We ran HSE06 on ZrHgCu2S2Te2 in No. 5 (ε_[001] = -2.25%, uniaxial) and found that its volume is 25.7 Å³ per atom.
When Ta5Ti2 in No. 166 is calculated with PET-MAD-S 1.6 (machine-learned potential), the volume is 17.8 Å³ per atom.
We ran rev-vdW-DF2 on TaZrHfSe6 in No. 156 and found that its volume is 23.8 Å³ per atom.
We ran PET-OMAD-S (machine-learned potential) on SrPdSn4 in Cmcm and found that its volume is 25.0 Å³ per atom.
We ran PBEsol on SnAl5Pd3Ru3 in No. 35 ((001) plane strained biaxially by +0.5%) and found that its volume is 14.2 Å³ per atom.
We ran MACE-MPA-0 (machine-learned potential) on CuAuO2 in No. 166 and found that its volume is 14.6 Å³ per atom.
When ordered PbSe0.5Te0.5 in No. 166 is calculated with MACE-MPA-0 (machine-learned potential), the volume is 32.8 Å³ per atom.
We ran HSE12 on Al6NiRh5 in No. 65 and found that its volume is 12.8 Å³ per atom.
We ran r2SCAN on OsRb3O4 in No. 139 and found that its volume is 20.0 Å³ per atom.
We ran LDA on RuSrO3 in No. 11 and found that its volume is 12.0 Å³ per atom. In experiments on RuSrO3 (Pnma), the volume is 12.08 Å³/atom (diffraction).
When Co2NiCu2 in C2/m (+1% uniaxial strain along [010]) is calculated with PET-OMat-S (machine-learned potential), the volume is 11.3 Å³ per atom.
When ZnIn2SnAs4 in I-42m is calculated with PBEsol0, the volume is 25.9 Å³ per atom.
We ran PBEsol on pyrite-type PbO2 in Pa-3 (+2% uniaxial strain along [111]) and found that its volume is 12.9 Å³ per atom. Experiment gives unstrained PbO2 (P42/mnm) a volume of 13.87 Å³/atom (diffraction).
We ran rSCAN on InPd in No. 221 and found that its volume is 17.5 Å³ per atom.
We ran GFN1-xTB (tight binding) on Ti3VN4 in Cmmm (-0.75% biaxial strain in the (001) plane) and found that its volume is 8.5 Å³ per atom.
We ran HSE06 on W7Nb in No. 123 (external pressure of 4 GPa) and found that its volume is 15.8 Å³ per atom.